Computed values

At the DFT-PBEsol level, an ordered Hg₀.₂₅Zn₀.₇₅Te(010) slab (space group Cm, monoclinic) (6.5 Å film) shows a γ_surf of 0.29 J/m².
At the DFT-PBEsol level, yttrium at the gadolinium position in GdPdCd (space group P-62m, hexagonal) (11.1% Y) shows a density of states within about 0.4 eV of the Fermi energy of 0.952 states/eV per atom, a degree of spin polarisation around EF of -27.25 %, a net spin magnetic moment per cell of 57.34 Bohr magnetons and a maximum site-projected spin moment of 7.019 Bohr magnetons.
According to SCAN+rVV10, FeCuAl (space group P4/nmm, tetragonal) has a magnetic moment of 0.77 Bohr magnetons per atom.
According to DFT-r2SCAN, B substituting for Ga (site 1 of 3) in Sc2In3Ga3N8 (space group P3m1) (1 in 12) (remark: doubtful: the result may have an error that comes from the set-up or the analysis) has a mean dopant–neighbour distance over the 4 closest atoms of 1.845 angstrom.
According to DFT-r2SCAN, rhodium at the titanium position in Sn₂TiO₄ (space group P4₂/mbc, tetragonal) (1 in 4) has a substitution energy E_sub of 7.17 eV.
According to TM, the (010) surface of SrTiO3 (space group P21/m) (7.7 Å film) has an IP of 5.22 eV. Measurements on SrTiO3 (cubic perovskite, Pm-3m) find an ionisation energy of 7.5 eV ((001) face, photoelectron spectroscopy).
According to DFT-PBEsol, a neutral vacancy on the antimony sublattice (site 3 of 3) in Ga₂B₄As₃Sb₃ (space group P3m1, trigonal) (36-atom cell) (remark: doubtful) has a net spin magnetic moment per cell of 0.298 Bohr magnetons and a maximum site-projected spin moment of 0.030 Bohr magnetons.
At the r2SCAN+D3(BJ) level, a free-standing 2D crystal of orthorhombic SiP₂ (space group Pnma, orthorhombic) (1 layer) shows an average nearest-neighbor distance of 2.245 angstrom, a thickness between the outermost atoms of 5.560 angstrom, a length of lattice vector a of 3.433 angstrom and a unit-cell parameter b of 10.08 angstrom.
According to EAM (force field), Co2PdNi2 (space group I4/mmm) (remark: without LO-TO splitting) has a highest optical phonon frequency at Γ of 294 cm^-1.
According to r2SCAN+SOC, Si substituting for Ga (site 1 of 3) in Sr2Cu3Ga4Ge (space group P-4m2) (25% Si) has a density of states within about 0.4 eV of the Fermi energy of 0.310 states/eV per atom.
According to DFT-r2SCAN, IrRh₆Zn (space group P4/mmm, tetragonal) has a density of states within about 0.4 eV of the Fermi energy of 0.987 states/eV per atom.
At the DFT-HSE06 level, aluminum at the indium position in AgInSSe (space group I2₁2₁2₁, orthorhombic) (1 in 8) shows a calculated largest gap near EF of 1.414 eV and a calculated occupied-unoccupied gap of 1.414 eV.